First-principles data

Crystal & Space group & Case & Functional & Remark & Result & experiment \\
\hline
AlTaO4 & C2/m & -3.6% biaxial strain in the (001) plane & PBE & doubtful & hole effective mass (harmonic mean over directions) 2.608 m₀ & - \\
GeSc2S2Te2 & I-4m2, no. 119 & - & r²SCAN & - & volume per atom 25.2 Å³/atom & - \\
GeSSe & - & sheet, +2.4% uniaxial strain in its plane, at right angles to a shortest lattice vector, other dimensions held & LDA & without LO-TO splitting & maximum zone-center phonon frequency (no LO-TO splitting) 361 cm⁻¹ & - \\
rock salt NbN & - & - & PET-OMat-S (machine-learned potential) & - & K_0 269 GPa & bulk modulus = 292 GPa (single crystal, from measured single-crystal elastic constants) \\
TiSe2 & - & 2D sheet, under an in-plane biaxial strain of +1% & PBE & - & density of states within about 0.2 eV of the Fermi energy 0.248 states/eV per atom; strain energy per atom 0.668 meV/atom; mean in-plane 2D stress (positive = tensile) 0.690 N/m & - \\
Sr2TiGeO6 & Fm-3m, no. 225 & - & revPBE & doubtful & m_e* 1.70 m₀ & - \\
Li6CoPb2 & P-62m, no. 189 & - & PBEsol & - & density of states within about 0.2 eV of the Fermi energy 0.660 states/eV per atom; DOS spin polarization near E_F -58.23 %; maximum spin magnetic moment on a single atom 1.367 μB & - \\
Ga2Al2N3As & Cm, no. 8 & under uniaxial strain of +1.5% in the [001] direction & PBE & - & density of states within about 0.2 eV of the Fermi energy 0.074 states/eV per atom; strain energy per atom 1.622 meV/atom; uniaxial normal stress (compression negative) 2.494 GPa & - \\
ZnV2Se4 & Fd-3m & - & PBE & - & formation energy -0.65 eV atom⁻¹ & - \\
Hf2GeSiO8 & I-4 & - & PBEsol & - & formation energy -2.96 eV atom⁻¹ & - \\
MgZrO3 & Cmcm, no. 63 & - & PBEsol & - & hole effective mass (harmonic mean over directions) 1.038 m₀ & - \\
K2TaNbO6 & Fm-3m, no. 225 & - & PBEsol & - & m_e* 0.38 m₀ & - \\
YPb2TaO6 & Amm2, no. 38 & under uniaxial strain of +4.5% in the [010] direction & PW91 & - & m_e* 0.45 m₀ & - \\
HfSn3O6 & P4/mmm, no. 123 & at a pressure of 6 GPa & PBE & - & calculated minimum direct band gap 1.817 eV & - \\
MgGeN2 & R-3m, no. 166 & - & GLLB-SC & - & m_e* 0.46 m₀ & - \\
In2AlP3 & I-4m2 & - & PBE & - & lowest Γ-point phonon frequency excluding acoustic modes (imaginary reported as negative) 63.31 cm⁻¹ & - \\